Computed values

1. tetragonal Ta-Pd-Au compound TaPd2Au (I4/mmm), cell parameters taken from TaPd2Cu: DFT-LDA D(E) averaged from about 0.2 eV below to about 0.2 eV above EF 0.539 states/eV per atom, average Fermi velocity 3.851 10⁵ m/s
2. trigonal lead germanide PbGe3 (P3m1), cell parameters taken from SnGe3: GGA-PBEsol D(E) averaged from about 0.2 eV below to about 0.2 eV above EF 0.266 states/eV per atom
3. monoclinic chromium silver telluride CrAgTe4 (P2/m): HSE (remark: doubtful: it includes the strain energy of another functional's geometry) heat of formation -0.17 eV atom⁻¹
4. monoclinic IrNTe (P2_1/c): revTPSS V/N 15.4 Å3/atom
5. tetragonal Ru-Rh-Ni-Al compound Ru2RhNiAl4 (P4mm): r2SCAN+rVV10 (remark: doubtful) D(E) averaged from about 0.2 eV below to about 0.2 eV above EF 0.459 states/eV per atom
6. orthorhombic plutonium cobalt silicide PuCo2Si2 (Fmmm), +2.25% uniaxial strain parallel to [100]: WC D(E) averaged from about 0.4 eV below to about 0.4 eV above EF 1.733 states/eV per atom, maximum spin magnetic moment on a single atom 4.660 μB
7. MnNi2In3 (P4/mmm): GGA-PBEsol B0 117 GPa
8. trigonal manganese nickel oxide Mn2NiO8 (P-3), moments aligned in the same direction: r2SCAN+rVV10 maximum spin magnetic moment on a single atom 1.454 μB
9. tetragonal La-Cu-Ga compound LaCu2Ga2 (P4/nmm): vdW-DF2 (remark: doubtful: it includes the strain energy of another functional's geometry) heat of formation -0.30 eV atom⁻¹
10. rhombohedral Au-In-Sn compound AuInSn (R3m): r²SCAN heat of formation -0.03 eV atom⁻¹
11. tetragonal Ti-Co-Cu-Al compound Ti4CoCu8Al3 (P4/mmm), -0.8% (001) biaxial strain: GGA-PBEsol lattice parameter a 2.851 Å, lattice parameter c 25.70 Å, density ρ 6.673 g/cc, average nearest-neighbor distance 2.537 Å, distance from titanium to the closest atom in its first coordination shell 2.624 Å, longest center-to-vertex distance in the Ti coordination polyhedron 3.276 Å
12. TlCu3Se2 (C2/m): PET-MAD-S 1.6 (machine-learned potential) V/N 19.7 Å3/atom
13. orthorhombic magnesium lanthanum oxide MgLa3O (Pmmm): MS0 calculated energy gap 0.00 eV
14. hexagonal lanthanum cobalt indium sulfide La3CoInS7 (P6_3), without spin polarization: HSE (remark: doubtful: it includes the strain energy of another functional's geometry) energy relative to the ferromagnetically initialized state 816.3 meV per Co atom
15. B19 RhMo (Pmma), -2.4% uniaxial strain parallel to [100]: r²SCAN lattice parameter a 4.302 Å, lattice constant b 2.754 Å, lattice parameter c 4.857 Å, density ρ 11.48 g/cc, average nearest-neighbor distance 2.664 Å, distance from molybdenum to the closest atom in its first coordination shell 2.664 Å
16. orthorhombic titanium cobalt nickel silicide Ti3Co2NiSi3 (Amm2): MACE-MPA-0 (machine-learned potential) heat of formation -0.80 eV atom⁻¹
17. In4AlN3As2 (Cm), +1% uniaxial strain along [010]: HSE calculated energy gap 0.00 eV
18. GePS (C2/m): rev-vdW-DF2 heat of formation 0.02 eV atom⁻¹
19. orthorhombic Ta-Co-Pt-Al compound TaCoPtAl5 (Pmm2): GGA-PBEsol V/N 14.3 Å3/atom
20. orthorhombic Ca-Y compound Ca3Y (Cmmm), P = 8 GPa: r²SCAN (remark: doubtful) D(E) averaged from about 0.2 eV below to about 0.2 eV above EF 1.271 states/eV per atom
21. ZrRuOsAl (F-43m): MACE-MPA-0 (machine-learned potential) wavenumber of the lowest-lying optical phonon at the Brillouin zone centre (negative if imaginary) 156.2 1/cm
22. rhombohedral strontium osmium bismuth oxide Sr2OsBiO6 (R-3), cell parameters taken from Ba2OsBiO6: TASK net magnetic moment μ 0.30 μ_B/atom
23. HfWSe4 (P2/m): r2SCAN+rVV10 lattice parameter a 6.128 Å, lattice constant b 3.528 Å, lattice parameter c 6.229 Å, density ρ 8.362 g/cc, average nearest-neighbor distance 2.580 Å, conventional unit-cell parameter β 90.14 °
24. cubic perovskite barium metaplumbate: WC D(E) averaged from about 0.2 eV below to about 0.2 eV above EF 0.446 states/eV per atom
25. cubic HfK2PoO6 (Fm-3m): r²SCAN electron effective mass m* 0.35 m0
26. Fe4PtPd (F-43m), spins tetrahedral: WC D(E) averaged from about 0.2 eV below to about 0.2 eV above EF 1.138 states/eV per atom, maximum spin magnetic moment on a single atom 2.094 μB, ΔE vs. the FM-start solution 199.8 meV per Fe atom
27. monoclinic tin telluride Sn2Te5 (C2/m): PET-MAD-S 1.6 (machine-learned potential) V/N 36.5 Å3/atom
28. monoclinic C2H5O3Re (P2_1/c), P = 1.5 GPa: HSE06+D3 V/N 10.2 Å3/atom [experimental value: C2H5O3Re (P21/c) at ambient pressure: volume 11.16 Å³/atom (150 K, diffraction)]
29. perovskite zinc metagermanate (Pnma): PBEsol+U calculated energy gap 2.17 eV
30. tetragonal lutetium zinc silicide Lu2ZnSi (P4/mmm): GGA-PBEsol density ρ 9.434 g/cc, average nearest-neighbor distance 2.941 Å, lattice parameter a 4.682 Å, lattice parameter c 3.560 Å, ⟨dNN⟩ (Lu site, 14-fold coordination) 3.135 Å
31. rhombohedral potassium neodymium oxide KNdO2 (R-3m), biaxially strained by +1.5% in the (10-10) plane, cell otherwise fixed: GGA-PBEsol average nearest-neighbor distance 2.484 Å, distance from neodymium to the closest atom in its first coordination shell 2.366 Å, longest center-to-vertex distance in the Nd coordination polyhedron 2.382 Å
32. orthorhombic Cd3Hg2S3Se2 (Imm2): HSE12 calculated direct band gap 1.388 eV